Calculations on monoclinic Hf2 La2 O7 in C2/m, no. 12 with MACE-MPA-0 (machine-learned potential) yield a V/N of 18 Å3/atom.
With PBEsol, we obtain for tetragonal Ni1 O6 Sr2 W1 in I4/m, no. 87 a V/N of 12 Å3/atom. Experiment gives it a volume of 12.22 Å³/atom (diffraction).
Calculations on Ir4CoAl5 in P4/mmm with SevenNet-0 (machine-learned potential) yield a V/N of 13 Å3/atom.
Calculations on tetragonal K2 Se4 Sn1 Zn1 in I-42m, no. 121 with PBEsol yield a V/N of 27 Å3/atom.
Calculations on monoclinic Co2 Fe1 Pd2 Pt4 in Cm, no. 8 with PET-OMat-S (machine-learned potential) yield a V/N of 14 Å3/atom.
Calculations on cubic La2 S7 Zr2 in Fd-3m, no. 227 with r2SCAN yield a V/N of 25 Å3/atom.
With HSE06+D3(BJ), we obtain for BiH3 in Ama2 a V/N of 17 Å3/atom.
With r2SCAN, we obtain for TiNbCo4 in R3m (remark: doubtful) a V/N of 13 Å3/atom.
Calculations on tetragonal Cu1 Ru2 Ti3 in P4/mmm, no. 123 (+0.8% uniaxial strain along [001]) with PET-MAD-S 1.6 (machine-learned potential) yield a V/N of 15 Å3/atom.
With WC, we obtain for Ba4SbTe2Br in I4/mmm a V/N of 41 Å3/atom.
Calculations on hexagonal Ge1 Hf1 Ti1 in P-62m, no. 189 with PET-MAD-S 1.6 (machine-learned potential) yield a V/N of 18 Å3/atom.
With SevenNet-0 (machine-learned potential), we obtain for Co2Ga3 in P-3m1 (+1% uniaxial strain along [0001]) a V/N of 14 Å3/atom.
With rSCAN, we obtain for Cu7Ge in Fm-3m a V/N of 12 Å3/atom.
With HSE06, we obtain for Cs2AgBiCl6 double perovskite in Fm-3m a V/N of 32 Å3/atom. Experiment gives it a volume of 31.43 Å³/atom (293 K, diffraction).
With PBEsol, we obtain for orthorhombic Hg1 Mg1 Se5 Zn3 in Imm2, no. 44 a V/N of 24 Å3/atom.
With PBEsol, we obtain for Hf2FeGe in Cmcm a V/N of 16 Å3/atom.
Calculations on monoclinic Ba3 Mn2 O6 Sr1 in C2, no. 5 with r2SCAN yield a V/N of 17 Å3/atom.
Calculations on Pd5AuCu8 in Amm2 (at 10 GPa) with PBEsol yield a V/N of 12 Å3/atom.
Calculations on wurtzite-stannite Cu₂ZnGeSe₄ (+0.8% biaxial strain in the (100) plane) with PBEsol yield a V/N of 22 Å3/atom. Measurements on unstrained Cu2ZnGeSe4 (I-42m) find a volume of 21.73 Å³/atom (diffraction).
With rVV10, we obtain for monoclinic C₂H₈FN₄O₄P in Cc, no. 9 (-1.6% uniaxial strain along [001]) a V/N of 9 Å3/atom. Measurements on unstrained C2H8FN4O4P (Cc) find a volume of 9.40 Å³/atom (120 K, diffraction).
With r2SCAN, we obtain for Ba2Ga3Al4Ge in P-4m2 a V/N of 23 Å3/atom.
With r2SCAN+D3(BJ), we obtain for CaSn2Cd3O6 in P4mm a V/N of 18 Å3/atom.
Calculations on cubic Pd2 Sc1 in Fd-3m, no. 227 with TPSS yield a V/N of 17 Å3/atom.
Calculations on cubic InN (at 5 GPa) with vdW-DF-C09 yield a V/N of 15 Å3/atom. In the lab, InN (P63mc) at ambient pressure shows a volume of 15.39 Å³/atom (diffraction).